DFT results

## W2MoN3 (11-20) in P-6m2, no. 187, t_film = 7.1 Å
GGA-PBEsol results
theoretical band-gap energy: 0.00 eV

## Mo3SeS5 in Cm, no. 8
HSE06@PBE results
theoretical band-gap energy: 1.20 eV

## Al2O3 (aluminium oxide), (100) thin film, with a thickness of about 12 Å
GGA-PBEsol results
theoretical band-gap energy: 4.22 eV

## bismoclite (bismuthyl chloride)
HSE06@PBE results
theoretical band-gap energy: 3.63 eV
experiment: band gap = 3.21 eV (undoped)

## cuprous iodide-V, freestanding sheet, 5-layer
DFT-LDA results
theoretical band-gap energy: 1.48 eV
experiment: bulk CuI (γ, zincblende, F-43m): band gap = 3.12 eV (0 K, direct)

## Ti2STeSe2, freestanding sheet
GGA-PBE results
theoretical band-gap energy: 0.00 eV

## InAs (indium(III) arsenide) in Pa-3, no. 205, (001) facet, t_film = 3.8 Å
r2SCAN meta-GGA results
theoretical band-gap energy: 1.97 eV
experiment: bulk InAs (zinc blende, F-43m): band gap = 0.36 eV

## 3R-silver indium oxide
GGA-PBE results
theoretical band-gap energy: 0.22 eV
experiment: band gap = 1.92 eV (α, delafossite)

## SnBiSbTe4 in R3m, no. 160
r2SCAN meta-GGA results
theoretical band-gap energy: 0.44 eV

## NaBiF6 in Fm-3m, (001) surface, 13.0 Å film
HSE06@PBE results
theoretical band-gap energy: 5.26 eV

## AuGaO3 in Cc, no. 9
HSE06@PBE results
theoretical band-gap energy: 2.68 eV

## YSc2InN4 (100) in I-4m2, no. 119, t_film = 11.6 Å
HSE06 hybrid DFT results
theoretical band-gap energy: 1.96 eV

## TiCrAlC in P-3m1, (10-10) surface, 5.1 Å film
GGA-PBEsol results
remark: doubtful
theoretical band-gap energy: 0.00 eV

## WMoSi4 in Cmme, (110) surface, 7.9 Å film
rev-vdW-DF2 results
theoretical band-gap energy: 0.00 eV

## Mg2SSe (11-20) in P3m1, no. 156, t_film = 8.3 Å
HSE06@PBE results
theoretical band-gap energy: 4.00 eV

## monoclinic zirconium oxide (001) in P21/c, no. 14, t_film = 5.3 Å
HSE06@PBE results
theoretical band-gap energy: 5.81 eV
experiment: bulk ZrO2 (P21/c): band gap = 5.5 eV

## HfNbC2 (11-20) in R-3m, no. 166, t_film = 4.8 Å
GGA-PBE results
theoretical band-gap energy: 0.00 eV

## ZrTi3O8 in I-42m
GLLB-SC results
theoretical band-gap energy: 4.59 eV

## alpha-AgGaO2 in R-3m, (11-20) surface, 9.0 Å film
r2SCAN meta-GGA results
theoretical band-gap energy: 1.09 eV
experiment: bulk AgGaO2 (α, delafossite, R-3m): band gap = 2.38 eV

## SiO2, (110) film, about 12 Å thick, with S for the outermost O
PBE0@PBE results
theoretical band-gap energy: 5.20 eV

## FeSi-type cobalt monosilicide (001), t_film = 4.4 Å
GGA-PBEsol results
theoretical band-gap energy: 0.00 eV

## VW3Ge2Si6 in C2/m
r2SCAN meta-GGA results
theoretical band-gap energy: 0.00 eV

## C (carbon) in Fmmm, no. 69, freestanding sheet, 3-layer
rSCAN results
theoretical band-gap energy: 0.00 eV
experiment: C (graphene): band gap = 0.0 eV (monolayer, large-area graphene, zero-gap)

## NbTiO4 in I-4m2, no. 119
revPBE results
theoretical band-gap energy: 0.00 eV

## W2MoS3Se3 in Cm, sheet, 2 layers
HSE06 hybrid DFT results
theoretical band-gap energy: 1.82 eV

## Ga3AlP2As2 in R3m, (11-20) surface, 9.8 Å film
HSE06+D3(BJ) results
theoretical band-gap energy: 1.47 eV

## TiGeO4 in P-421m
GGA-PBEsol results
theoretical band-gap energy: 1.44 eV

## α-germanium monoselenide in Pnma, no. 62, freestanding sheet, 3-layer
HSE03 results
theoretical band-gap energy: 1.26 eV
experiment: GeSe (Pnma): band gap = 1.26 eV (nanostructure, 4 layers, diffuse reflectance)

## YAl2N3 (100) in P21/m, no. 11, t_film = 5.6 Å
r2SCAN+SOC results
theoretical band-gap energy: 0.00 eV

## Ti4S4TeSe3 in P3m1, no. 156, freestanding sheet, 1 ML
RPBE results
theoretical band-gap energy: 0.00 eV

## AlGaN2 in Pmn21, no. 31
RPBE results
theoretical band-gap energy: 2.87 eV

## perovskite barium tin oxide
HSE06@PBE results
theoretical band-gap energy: 2.13 eV
experiment: band gap = 3.1 eV (perovskite)